Computed values

formula & symmetry & case & functional & remark & result & lab value \\
\hline
rock-salt SrS & Fm$\bar{3}$m, No. 225 & uniaxial strain ε = -0.5% along [001] & PBEsol & - & bulk modulus K 54 GPa & unstrained SrS (Fm-3m): bulk modulus = 58 GPa \\
RuAl & P2$_1$3, No. 198 & lattice fixed to that of PtAl & PBEsol & - & DOS within ~0.2 eV of E$_F$ 0.820 states/eV per atom & - \\
CaBe$_2$P$_2$ & P$\bar{3}$m1, No. 164 & - & HSE06 & - & theoretical band gap 1.38 eV & - \\
CuPt-type In$_{0.5}$Al$_{0.5}$P & - & - & PBE & - & theoretical band gap 1.40 eV & In0.5Al0.5P (alloy, F-43m): smallest direct gap = 2.69 eV (film, 5 K) \\
hcp Ag & P63/mmc & +1% biaxial strain in the (0001) plane & EAM (force field) & without LO-TO splitting & highest-frequency Γ mode without LO–TO splitting 172 cm-1 & - \\
ordered MgS$_{0.5}$Te$_{0.5}$ & P$\bar{4}$m2, No. 115 & - & r²SCAN+rVV10 & - & harmonic mean of the directional hole effective masses 0.603 m_e & - \\
zinc-blende InP & F-43m & -2.25% uniaxial strain along [001] & PBEsol & - & lowest zone-center optical phonon frequency (negative if imaginary) 295.0 cm-1; average κ$_L$ at 300 K 61.83 W/mK; κ$_L$ perpendicular to c at 300 K 62.67 W/mK; lattice thermal conductivity parallel to c (300 K) 60.15 W/mK; isotopically pure lattice thermal conductivity κ$_{pure}$ at 300 K, averaged over x, y and z 62.48 W/mK & unstrained InP (F-43m): thermal conductivity = 68 W/(m K) (300 K, handbook value); unstrained InP (zincblende, F-43m): thermal conductivity = 70 W/(m K) (298 K) \\
2H-Si & - & - & modified Tersoff (force field) & - & energy difference ΔE relative to the diamond-type (A4) structure 0.000 meV per atom & - \\
ordered AlAs$_{0.5}$Sb$_{0.5}$ & P$\bar{4}$m2, No. 115 & P = 2 GPa & GW (G0W0@PBEsol) & - & theoretical min. direct gap 1.254 eV & - \\
La$_3$Zn$_2$Ag & P$\bar{3}$m1, No. 164 & - & PET-OMAD-S (machine-learned potential) & - & cell volume per atom 25.6 Å³/atom & - \\
LaLuV$_2$O$_8$ & I$\bar{4}$m2, No. 119 & - & PBEsol & doubtful & harmonic mean of the directional hole effective masses 1.575 m_e & - \\
W$_2$TaC$_3$ & P$\bar{6}$m2, No. 187 & - & PBEsol & - & theoretical band gap 0.00 eV & - \\